DFT results

At the r2SCAN level, Ni3Cu2Al (C2/m) shows a lattice parameter along the a axis of 6.840 Å, a b of 3.999 Å, a c of 4.872 Å, a calculated density of 8.230 g/cm^3, an average nearest-neighbor distance of 2.426 Å and a β angle of the conventional unit cell of 91.03 deg.

At the r2SCAN level, Zn3HgSSe3 (Cm) (+2.4% (001) biaxial strain) shows a lattice parameter along the a axis of 13.75 Å, a b of 4.121 Å, a c of 6.895 Å, a calculated density of 5.777 g/cm^3, an average nearest-neighbor distance of 2.445 Å and a smallest first-neighbour distance of zinc of 2.358 Å.

At the r2SCAN level, Au6InSb (Pmm2) (+1.5% uniaxial strain along [100]) shows a lattice parameter along the a axis of 5.029 Å, a b of 5.949 Å, a c of 5.079 Å, a calculated density of 15.50 g/cm^3, an average nearest-neighbor distance of 2.896 Å and a smallest first-neighbour distance of antimony of 2.876 Å.

At the r2SCAN level, SnCoF6 (R-3) shows a lattice parameter along the a axis of 5.129 Å, a c of 13.88 Å, a calculated density of 4.593 g/cm^3 and an average nearest-neighbor distance of 1.988 Å. Experimentally, it has a = 5.21 Å (powder, uncertain last digit).